Calculated properties

Ruddlesden-Popper MnSr₂O₄, +1% [110] uniaxial strain / DFT (r2SCAN) / cell volume per atom: 12.9 Å^3/atom; vs observed: unstrained MnSr2O4 (I4/mmm): volume 12.80 Å³/atom (diffraction)
OsTiP in P-62m, -1% (10-10) biaxial strain / vdW-DF2 / cell volume per atom: 14.8 Å^3/atom